Calculated properties

r2SCAN+rVV10 run on Ni3SeTe (R3, #146) finished: atomic volume = 15.9 Å³ per atom
r²SCAN run on silver fluoride AgF (Pm-3m, #221) finished: atomic volume = 13.2 Å³ per atom [experimental value: AgF (Fm-3m): volume = 14.89 Å³/atom (diffraction)]
r²SCAN run on La-Pt-Ga compound La2Pt4Ga3 (Cmce, #64) finished: atomic volume = 19.1 Å³ per atom
r²SCAN run on LaOSbZn (P4/nmm, #129) finished: atomic volume = 21.4 Å³ per atom
r²SCAN run on PSbSr2Zn (P-6m2, #187) finished: atomic volume = 28.6 Å³ per atom
r2SCAN+rVV10 run on indium selenide In3Se2 (R-3m, #166) finished: atomic volume = 27.3 Å³ per atom
r2SCAN+rVV10 run on O2Po (Fm-3m, #225) finished: atomic volume = 13.4 Å³ per atom [experimental value: volume = 14.93 Å³/atom (diffraction)]
r²SCAN run on Ba3Ir (P63/mcm) finished: atomic volume = 51.3 Å³ per atom
r2SCAN+rVV10 run on Mg2CdZn2Te5 (C2) finished: atomic volume = 31.4 Å³ per atom
r²SCAN run on MgGa2SiN4 (I-42m) finished: atomic volume = 10.9 Å³ per atom
r²SCAN run on Y3Ga11 (Immm) finished: atomic volume = 18.9 Å³ per atom
r2SCANh run on BaSc2(SeO3)4 (P-1) finished: atomic volume = 15.8 Å³ per atom